crystal; symmetry; case; method; remark; result; experimental value
In3Al3As2Sb4; P3m1; -; N12-SX; -; V/N 30 A^3/atom; -
Cu4P3Te4; P-1; -; PET-OMAD-S (machine-learned potential); -; lowest optical phonon frequency at Γ (imaginary shown as negative) 32.60 cm^-1; -
intermetallic CeAg3Bi2; P-3m1; -; LDA; -; "density of electronic states g(E) within roughly 0.2 eV on either side of the Fermi level 2.305 states/eV per atom; spin polarisation near the Fermi level 92.20 %; maximum site-projected spin moment 0.825 Bohr magnetons"; -
intermetallic BaCo3Cu2; P6/mmm; -; PBEsol+SOC; -; "density of electronic states g(E) within roughly 0.2 eV on either side of the Fermi level 1.007 states/eV per atom; maximum site-projected spin moment 1.532 Bohr magnetons; maximum on-site orbital magnetic moment (absolute value) 0.121 Bohr magnetons"; -
Li5PS; P4/mmm; -; GGA-PBEsol; -; V/N 14 A^3/atom; -
TiSe2; R-3m; at 4 GPa; rev-vdW-DF2; -; V/N 21 A^3/atom; TiSe2 (P-3m1) at ambient pressure: volume 21.60 Å³/atom (diffraction)
Pb6Si3C; R3m; -; LDA; -; density of electronic states g(E) within roughly 0.2 eV on either side of the Fermi level 0.253 states/eV per atom; -
C6H4FNO; P21; -; rVV10; -; ΔHf -0.2 eV per atom; -
TlIrS2; P63/mmc; on the lattice of CsIrS2; r²SCAN; -; "mean distance to the closest neighbouring atom 2.665 Å; mean distance between the thallium site and the 6 closest atoms 3.338 Å"; -
ZrTaSi3C5; Cm; -; GGA-PBEsol; -; V/N 12 A^3/atom; -
rhombohedral bismuth iron oxide; -; sheared by +6.75% between the [1-100] and [0001] axes; GGA-PBEsol; -; "maximum site-projected spin moment 3.597 Bohr magnetons; ΔE vs. the undeformed cell 6.077 meV per atom; tangential stress 2.260 GPa"; BiFeO3 (R3c): ordered moment 3.9 μB (for Fe, give or take 0.2, including the spin that spreads onto neighbouring oxygen, at 5 K, by inelastic neutron scattering, on a single crystal)
Sr4TaNbN2O6; Amm2; -; GGA-PBEsol; doubtful; average electron effective mass 0.29 m₀; -
Cu2ZnSiTe4; Fmm2; -; PBE0; -; median of the optical transition energies 5.256 eV; -
ZnTlN3O6; R3; lattice parameters set to CdTlN3O6 values; mTASK; doubtful; average electron effective mass 5.04 m₀; -
TaW2S2Se4; P3m1; -; r²SCAN; doubtful: it includes the strain energy of another functional's geometry; ΔHf -0.8 eV per atom; -
intermetallic TaTiRu2; P4/mmm; -; PET-OMat-S (machine-learned potential); -; "GH 70.42 GPa; Hill Young's modulus EH 191.4 GPa; single-crystal elastic constant C11 326.3 GPa; single-crystal elastic constant C12 159.9 GPa; single-crystal elastic constant C13 190.4 GPa; single-crystal elastic constant C33 301.8 GPa"; -
intermetallic Ni4Cu5; I4/mmm; -; HISS; -; "density of electronic states g(E) within roughly 0.2 eV on either side of the Fermi level 0.248 states/eV per atom; spin polarisation near the Fermi level -7.85 %; maximum site-projected spin moment 0.966 Bohr magnetons"; -
intermetallic NbCo2; C2/m; -; r²SCAN; doubtful: it relaxed to a cell whose proportions differ from the given one's by over 8%; V/N 13 A^3/atom; NbCo2 (Fd-3m): volume 12.95 Å³/atom (diffraction)
Mg3Sb2O8; Cmce; -; WC; doubtful: it includes the strain energy of another functional's geometry; ΔHf -1.9 eV per atom; -
NaLiGeTeO6; R3; -2% (0001) biaxial strain; r²SCAN; -; calculated VBM–CBM gap 4.3 eV; -
tricalcium diphosphide; P63/mmc; -; evGW@r2SCAN; -; calculated VBM–CBM gap 3.1 eV; -
Fe3Cu5; P2/m; at 16 GPa; HSE; -; net magnetization 0.0 μ_B/atom; -
Hf4GaO8; F-43m; -; HSE03; -; calculated VBM–CBM gap 0.0 eV; -
C4H6N4O3S2; P-1; -1.5% (100) biaxial strain; DD-r2SCANH; -; calculated Eg^dir 6.207 eV; -
LaCr2Si2 (lanthanum chromium silicide); I4/mmm; -; MACE-MPA-0 (machine-learned potential); "not the ground state; doubtful: it relaxed to a cell whose proportions differ from the given one's by over 8%"; "single-crystal elastic constant C11 96.99 GPa; single-crystal elastic constant C12 53.28 GPa; single-crystal elastic constant C13 79.11 GPa; single-crystal elastic constant C33 168.4 GPa; single-crystal elastic constant C44 -423.1 GPa"; -
Zn4InPbSi2As8; Amm2; +1% uniaxial strain along [010]; GAM; -; V/N 26 A^3/atom; -
In2Ga2AsSb3; P3m1; -; r²SCAN; -; "single-crystal elastic constant C44 21.89 GPa; ν_VRH 0.275; Vickers hardness HV from an empirical formula 3.893 GPa; speed of sound (longitudinal, polycrystalline) 3.887 km/s; shear sound speed (polycrystalline) 2.164 km/s; elastic-constant Debye temperature TD 229.6 K"; -
MgZnMo2N4 (magnesium zinc molybdenum nitride); P-3m1; -1.2% strain applied along the [0001] axis; GGA-PBEsol; -; calculated VBM–CBM gap 0.7 eV; -
SrO4; C2/c; -; SevenNet-l3i5 (machine-learned potential); without LO-TO splitting; ω_max(Γ) 1126 cm^-1; -
SrCd2Sb2 (strontium cadmium antimonide); P-3m1; -; MACE-MPA-0 (machine-learned potential); -; V/N 31 A^3/atom; volume 30.04 Å³/atom (diffraction)
CaTaN2; I41/amd; -; HSE; -; calculated VBM–CBM gap 0.0 eV; -
YSO; C2/m; Cm chemical order, 54% hetero-pairs; SevenNet-0 (machine-learned potential); -; energy relative to the Cm ordering with 82% unlike pairs 281.2 meV per atom; -